Benchmark for RbBa4Sb3O (I4/mcm)

Lattice constant a: calculated: PBE 9.051 Å | measured: 8.937 Å (X-ray diffraction)
Lattice constant c: calculated: PBE 16.66 Å | measured: 16.427 Å (X-ray diffraction)